Calculated properties

BaAlPH2 (Pnma, #62) by r2SCAN+rVV10 → average volume per atom 22.6 Å^3/atom
SrEr2O4 (Pnma, #62) by HSE06 → average volume per atom 14.2 Å^3/atom
β-CoSO4 by r2SCAN+U → average volume per atom 11.4 Å^3/atom [observed: volume = 11.45 Å³/atom (diffraction)]
P2Br3Cl4 (R3) by r2SCAN+D4 → average volume per atom 31.2 Å^3/atom